{"formula": "rhombohedral Mo5N7VZr", "sg": "R3m", "xc": "DFT-PBEsol", "volume [Å³ per atom]": 10}
{"formula": "cubic Cu3MnTe4", "sg": "P-43m", "xc": "PET-OMat-S (machine-learned potential)", "volume [Å³ per atom]": 26}
{"formula": "cubic AsS", "sg": "F-43m", "xc": "SCAN+rVV10", "volume [Å³ per atom]": 25, "experiment": "AsS (P21/c): volume 24.91 Å³/atom (296 K, diffraction)"}
{"formula": "orthorhombic Nb11Ta", "sg": "Cmmm", "xc": "vdW-DF3-opt2", "volume [Å³ per atom]": 18}
{"formula": "HfZr3SnO10", "sg": "R3m", "xc": "SevenNet-0 (machine-learned potential)", "volume [Å³ per atom]": 11}
{"formula": "monoclinic C5FeS5", "sg": "C2/c", "xc": "LDA+U", "volume [Å³ per atom]": 19}
{"formula": "CaCuSbTe3", "sg": "P21/m", "xc": "DFT-HSE06", "volume [Å³ per atom]": 29}
{"formula": "face-centered cubic Rn", "xc": "HSE06+D3", "volume [Å³ per atom]": 77}
{"formula": "orthorhombic B3InN4", "sg": "Amm2", "case": "+1.5% biaxial strain in the (010) plane", "xc": "DFT-PBEsol", "volume [Å³ per atom]": 10}
{"formula": "orthorhombic OSn", "sg": "Pmn2_1", "xc": "r²SCAN+rVV10", "volume [Å³ per atom]": 19, "experiment": "OSn (P4/nmm): volume 17.46 Å³/atom (diffraction)"}
{"formula": "monoclinic BiIn4P2Sb", "sg": "Pm", "case": "Pm order with 83% unlike pairs", "xc": "PET-MAD-S 1.6 (machine-learned potential)", "volume [Å³ per atom]": 31}
{"formula": "RbScGaF7", "sg": "Amm2", "xc": "DFT-r2SCAN", "volume [Å³ per atom]": 13}
{"formula": "orthorhombic AgCu4Pt3", "sg": "Pmm2", "case": "-3% uniaxial strain along [010]", "xc": "PET-MAD-S 1.6 (machine-learned potential)", "volume [Å³ per atom]": 14}
{"formula": "trigonal In6SiSr2", "sg": "P-3m1", "xc": "DFT (LDA)", "volume [Å³ per atom]": 25}
{"formula": "triclinic Co7PdPt4", "sg": "P-1", "xc": "PET-OMat-S (machine-learned potential)", "volume [Å³ per atom]": 13}
{"formula": "ZrSPo", "sg": "Pnma", "xc": "HSE06+D3(BJ)", "volume [Å³ per atom]": 26}
{"formula": "monoclinic AlN4ScY2", "sg": "C2/m", "case": "-1% uniaxial strain along [010]", "xc": "DFT-PBEsol", "volume [Å³ per atom]": 12}
{"formula": "Mg2PtO4", "sg": "Cmmm", "xc": "DFT-PBEsol", "volume [Å³ per atom]": 11}
{"formula": "trigonal O6PbV2", "sg": "P-31m", "xc": "MACE-MPA-0 (machine-learned potential)", "volume [Å³ per atom]": 13}
{"formula": "rhombohedral ordered Hf0.75Ti0.25O2", "sg": "R-3m", "xc": "DFT-r2SCAN", "volume [Å³ per atom]": 10}
{"formula": "orthorhombic AsO2", "sg": "Pmna", "case": "at 1.5 GPa", "xc": "rev-vdW-DF2", "volume [Å³ per atom]": 13, "experiment": "AsO2 (Pnma) at ambient pressure: volume 13.63 Å³/atom (diffraction)"}
{"formula": "trigonal La3Lu2O9Y", "sg": "P3m1", "case": "+1.5% uniaxial strain along [0001]", "xc": "MACE-MPA-0 (machine-learned potential)", "volume [Å³ per atom]": 15}
{"formula": "trigonal ordered PtSe1.75Te0.25", "sg": "P3m1", "xc": "HSE06+D3(BJ)", "volume [Å³ per atom]": 20}
{"formula": "monoclinic C16H11BrO", "sg": "P2_1/c", "case": "at 0.5 GPa", "xc": "HSE06+D3", "volume [Å³ per atom]": 10, "experiment": "C16H11BrO (P21/c) at ambient pressure: volume 10.64 Å³/atom (153 K, diffraction)"}
{"formula": "trigonal Al2C2FeV3", "sg": "P3m1", "case": "+1% biaxial strain in the (0001) plane", "xc": "DFT-PBEsol", "volume [Å³ per atom]": 12}
{"formula": "hexagonal AuBi", "sg": "P6_3/mmc", "xc": "HISS+SOC", "volume [Å³ per atom]": 26}
{"formula": "tetragonal Co4Fe3Ni", "sg": "P-4m2", "case": "at 6 GPa", "xc": "MACE-MPA-0 (machine-learned potential)", "volume [Å³ per atom]": 11}
{"formula": "trigonal Hf3S3Se2Te", "sg": "P3m1", "xc": "r²SCAN+D3(BJ)", "volume [Å³ per atom]": 24}
{"formula": "cubic Au2Ge", "sg": "Fm-3m", "xc": "DFT-r2SCAN", "volume [Å³ per atom]": 19}
{"formula": "rhombohedral BiCsSSe", "sg": "R3m", "case": "+0.8% biaxial strain in the (0001) plane", "xc": "DFT-HSE06", "volume [Å³ per atom]": 33}
{"formula": "rhombohedral Al2MnO6Ti", "sg": "R3", "case": "-0.5% biaxial strain in the (0001) plane", "xc": "SevenNet-l3i5 (machine-learned potential)", "remark": "not the ground state", "volume [Å³ per atom]": 10}
{"formula": "C11H8BrN3O", "sg": "P-1", "case": "at 4 GPa", "xc": "rVV10", "volume [Å³ per atom]": 9, "experiment": "C11H8BrN3O (P-1) at ambient pressure: volume 11.07 Å³/atom (298 K, diffraction)"}